orthorhombic ordered Ga0.8Al0.2Sb [Imm2]
functional: DFT-PBEsol
remark: without LO-TO splitting
ω_max(Γ): 314 cm⁻¹

tetragonal Ni2V3 [I4/mmm], +2% uniaxial strain along [001], other dimensions held
functional: PET-OMat-S (machine-learned potential)
remark: without LO-TO splitting
ω_max(Γ): 278 cm⁻¹

cubic Ba4Cu [Pm-3m], on the lattice of Ba4Pt
functional: DFT-r2SCAN
remark: without LO-TO splitting
ω_max(Γ): 120 cm⁻¹

rhombohedral La2MgO6Ti [R-3]
functional: DFT-r2SCAN
remark: without LO-TO splitting
ω_max(Γ): 729 cm⁻¹
experiment: La2MgO6Ti (P21/c): highest zone-centre phonon 722.2 cm⁻¹ (powder, Raman)

triclinic Cl2Se2Zr [P-1]
functional: PET-OMAD-S+D3(BJ) (machine-learned potential)
remark: without LO-TO splitting
ω_max(Γ): 322 cm⁻¹

tetragonal Pd2Ta5 [I4/mmm], +2.4% biaxial strain in the (001) plane
functional: DFT-PBEsol
remark: without LO-TO splitting
ω_max(Γ): 184 cm⁻¹

tetragonal Cu4Sn [I4/m], +1.6% biaxial strain in the (001) plane
functional: DFT-r2SCAN
remark: without LO-TO splitting
ω_max(Γ): 198 cm⁻¹

tetragonal BaNi2Si2Sr [P4mm]
functional: DFT-PBEsol
remark: without LO-TO splitting
ω_max(Γ): 361 cm⁻¹